Calculated properties

SCAN predicts that C54 TiGe2 [Fddd] has a mean atomic volume of 15.6 Å3/atom. In experiments on it, the volume is 15.97 Å³/atom (diffraction).
r2SCAN predicts that Sn2SiGe2 [R3m] has a mean atomic volume of 27.0 Å3/atom.
PBEsol gives ScInTe2 [P6_3/mmc, No. 194] a mean atomic volume of 29.0 Å3/atom.
LDA predicts that TiPtNiZn [I-4m2, No. 119] has a mean atomic volume of 13.0 Å3/atom.
EAM (force field) gives D03 Cu3Al (+2% uniaxial strain along [001]) a mean atomic volume of 13.2 Å3/atom.
PBEsol gives ordered Cs0.5K0.5SbO2 [C2, No. 5] a mean atomic volume of 22.2 Å3/atom.
r2SCAN predicts that ScTiPt4Al2 [P4/mmm] has a mean atomic volume of 15.6 Å3/atom.
PET-OMAD-S (machine-learned potential) gives Zn6SSe2Te3 [P3m1] a mean atomic volume of 24.6 Å3/atom.
LDA gives In3AlAs3Sb [Pmm2] (at 0.5 GPa) a mean atomic volume of 27.3 Å3/atom.
HSE06 gives La2BiSb2 [Immm] a mean atomic volume of 31.7 Å3/atom.
PET-MAD-S 1.6 (machine-learned potential) predicts that InGa5As6 [R3, No. 146] has a mean atomic volume of 23.7 Å3/atom.
r2SCAN gives LaTaSi3 [P6_3/mmc, No. 194] a mean atomic volume of 19.4 Å3/atom.